Calculated properties

crystal & space group & system & method & remark & result & experiment \\
\hline
FeSeO3F & P21/c & - & DFT (r2SCAN) & not the ground state & lattice constant a 5.019 Å; lattice constant b 5.148 Å; lattice constant c 12.42 Å & a = 4.956 Å (single crystal, 293 K, single-crystal diffraction, on the paper's own axes) \\
tetragonal N$_{5}$Nb$_{4}$ & I4/m & P replacing N (P$_\text{N}$) (5-fold site), 1 in 20 & AM05 & - & density of states within about 0.4 eV of the Fermi level 0.264 states/eV per atom & - \\
tetragonal Fe$_{2}$Ni$_{4}$PdPt & P4/mmm & neutral antisite Fe on the Pd sublattice (Fe$_\text{Pd}$), 32-atom cell, from the pure elements & DFT-PBEsol & - & formation energy 0.19 eV & - \\
TiPd2In & P63/mmc & - & DFT-PBEsol & - & elastic constant C33 250.0 GPa; elastic constant C44 32.22 GPa; Poisson's ratio (Hill average) 0.364; longitudinal speed of sound in a polycrystal 4.805 km/s; transverse speed of sound in a polycrystal 2.223 km/s; elastic Debye temperature 290.2 K & - \\
τ-AlMn & - & Cr replacing Al (Cr$_\text{Al}$), 1 in 16 & DFT (r2SCAN) & doubtful & lattice constant a 2.728 Å; lattice constant c 3.607 Å; mean distance from the doped site to its 12 nearest neighbours 2.670 Å; change in volume per atom 0.113 % & - \\
ScGa2F9 & P-3m1 & - & DFT (r2SCAN) & - & formation energy -3.34 eV per atom & - \\
tetragonal CaCu$_{2}$GeSe$_{4}$ (100) & I$\bar{4}$2m & 9.1 Å film & r2SCAN+rVV10+SOC & doubtful: it includes the strain energy of another functional's geometry & surface energy 0.79 J/m² & - \\
orthorhombic O$_{8}$SiSn$_{3}$ & Immm & - & DFT-PBEsol & - & volume 11.1 Å³ per atom & - \\